Formula & Symmetry & System & Functional & Result & measured \\
\hline
Mg$_{2}$PtGaO$_{6}$ & R3, no. 146 & - & GGA-PBEsol & N(E) within ~0.4 eV of E$_{F}$ 0.435 states/eV per atom & - \\
AgCuTl$_{2}$Cl$_{6}$ & I4/mmm, no. 139 & - & HSE12s & N(E) within ~0.4 eV of E$_{F}$ 0.203 states/eV per atom & - \\
CaMg$_{5}$Sc$_{4}$ & P4/mmm, no. 123 & - & r2SCAN+SOC & N(E) within ~0.4 eV of E$_{F}$ 0.955 states/eV per atom & - \\
In$_{5}$Al$_{2}$N$_{3}$As$_{4}$ & R3m, no. 160 & Zn atom occupying an In lattice site (site 5 of 5), 1 in 15 & optB88-vdW & N(E) within ~0.4 eV of E$_{F}$ 0.097 states/eV per atom & - \\
NbRh & P4/mmm, no. 123 & Mn atom occupying a Rh lattice site, 1 in 16 & HSE & N(E) within ~0.4 eV of E$_{F}$ 0.633 states/eV per atom; spin polarisation of the electronic states near the Fermi level -0.84 %; highest spin moment of any atom 4.249 μ_B & - \\
Zn$_2$Rh$_4$HfMg & P4/mmm & - & vdW-DF3-opt1 & N(E) within ~0.4 eV of E$_{F}$ 0.406 states/eV per atom & - \\
MgCu$_{9}$Sn$_{2}$ & C2/m, no. 12 & neutral Cu vacancy (site 3 of 3), 36-atom cell & GGA-PBEsol & N(E) within ~0.4 eV of E$_{F}$ 0.355 states/eV per atom & - \\
MoP$_{2}$ (molybdenum diphosphide) & Cmc2$_{1}$, no. 36 & vanadium atom occupying a Mo lattice site, 1 in 12 & GGA-PBEsol & N(E) within ~0.4 eV of E$_{F}$ 0.223 states/eV per atom & - \\
YPtPdIn & P6$_{3}$mc, no. 186 & Sr atom occupying an Y lattice site, 1 in 8 & r²SCAN & N(E) within ~0.4 eV of E$_{F}$ 0.501 states/eV per atom & - \\
alpha-pentatantalum trisilicide & - & Sn atom occupying a Ta lattice site (11-fold site), 5% Sn & r²SCAN & N(E) within ~0.4 eV of E$_{F}$ 0.361 states/eV per atom & - \\
La$_{4}$Ag$_{3}$Sn & I4/mmm, no. 139 & Bi atom occupying a Sn lattice site, 1 in 4 & HSEsol & N(E) within ~0.4 eV of E$_{F}$ 0.807 states/eV per atom & - \\
ZrRhAl$_{5}$ & P4/mmm, no. 123 & - & BLYP & N(E) within ~0.4 eV of E$_{F}$ 0.318 states/eV per atom & - \\
Cu6AuSn & P-6m2 & - & GGA-PBEsol & N(E) within ~0.4 eV of E$_{F}$ 0.308 states/eV per atom & - \\
TiCo$_{2}$Al & P4/mmm, no. 123 & - & optPBE-vdW & N(E) within ~0.4 eV of E$_{F}$ 0.696 states/eV per atom; spin polarisation of the electronic states near the Fermi level 20.96 %; highest spin moment of any atom 0.475 μ_B & TiCo2Al (Fm-3m): ordered moment = 0.35 μB (for Co) \\
Ga$_{4}$N$_{2}$PSb & Amm2, no. 38 & - & LDA & N(E) within ~0.4 eV of E$_{F}$ 0.155 states/eV per atom & - \\
Hf$_{3}$Zr$_{4}$TiN$_{8}$ & Cm, no. 8 & - & LDA & N(E) within ~0.4 eV of E$_{F}$ 0.335 states/eV per atom & - \\
ScZr$_{7}$ & Immm, no. 71 & neutral O interstitial, 24-atom cell & GGA-PBEsol & N(E) within ~0.4 eV of E$_{F}$ 0.977 states/eV per atom & - \\
Mg$_{4}$RhAg$_{3}$ & P4/mmm, no. 123 & - & r²SCAN & N(E) within ~0.4 eV of E$_{F}$ 0.285 states/eV per atom & - \\
Ca$_{6}$ZnAl & C2/m, no. 12 & - & LDA & N(E) within ~0.4 eV of E$_{F}$ 0.906 states/eV per atom & - \\
TaCo$_{7}$ & Fm-3m, no. 225 & Hf atom occupying a Ta lattice site, 1 in 4 & r2SCAN+rVV10 & N(E) within ~0.4 eV of E$_{F}$ 0.724 states/eV per atom; spin polarisation of the electronic states near the Fermi level -70.87 %; M$_{tot}$ per cell 39.36 μ_B; highest spin moment of any atom 2.073 μ_B & - \\
Ni$_{3}$In & P6$_{3}$/mmc, no. 194 & Co atom occupying a Ni lattice site, 1 in 18 & GGA-PBEsol & N(E) within ~0.4 eV of E$_{F}$ 1.149 states/eV per atom; spin polarisation of the electronic states near the Fermi level -26.00 %; M$_{tot}$ per cell 4.24 μ_B; highest spin moment of any atom 1.400 μ_B & - \\
Y$_{4}$Ge$_{2}$N & I4/mmm, no. 139 & Si atom occupying a Ge lattice site, 1 in 10 & GGA-PBEsol & N(E) within ~0.4 eV of E$_{F}$ 0.600 states/eV per atom & - \\
Pd$_{3}$In & Pm-3m, no. 221 & Sn atom occupying an In lattice site, 1 in 8 & HSE & N(E) within ~0.4 eV of E$_{F}$ 0.511 states/eV per atom & - \\
YB$_{6}$ (yttrium hexaboride) & Pm-3m, no. 221 & Ta atom occupying an Y lattice site, 1 in 4 & vdW-DF3-opt2 & N(E) within ~0.4 eV of E$_{F}$ 0.177 states/eV per atom & - \\
Ta2N & P-31m & Sc substituting for Ta, 1 in 18 & HSE & N(E) within ~0.4 eV of E$_{F}$ 0.235 states/eV per atom & - \\
TaRuCoZn & F-43m, no. 216 & - & BEEF-vdW & N(E) within ~0.4 eV of E$_{F}$ 0.309 states/eV per atom & - \\
Ta3Nb3Co7 & R3m & Sn substituting for Ta (16-fold site), 1 in 12 & r2SCAN+SOC & N(E) within ~0.4 eV of E$_{F}$ 1.089 states/eV per atom & - \\
Pt$_{2}$Au$_{19}$Cu$_{14}$ & P-1, no. 2 & middle pair & r2SCAN+SOC & N(E) within ~0.4 eV of E$_{F}$ 0.306 states/eV per atom & - \\
Ti$_{2}$PtPdGa$_{2}$ & P-6m2, no. 187 & - & r2SCAN+SOC & N(E) within ~0.4 eV of E$_{F}$ 0.634 states/eV per atom & - \\
La$_{2}$Pt$_{3}$NiGa$_{4}$ & P-4m2, no. 115 & neutral Ga self-interstitial, 30-atom cell & N12 & N(E) within ~0.4 eV of E$_{F}$ 0.617 states/eV per atom & - \\
Ba$_{2}$PtCu & R3m, no. 160 & - & r²SCAN & N(E) within ~0.4 eV of E$_{F}$ 0.694 states/eV per atom & - \\
TaNi$_{5}$ & F-43m, no. 216 & Fe atom occupying a Ni lattice site (16-fold site), 1 in 20 & WC & N(E) within ~0.4 eV of E$_{F}$ 0.933 states/eV per atom; spin polarisation of the electronic states near the Fermi level -19.61 %; M$_{tot}$ per cell 3.563 μ_B; highest spin moment of any atom 2.589 μ_B & - \\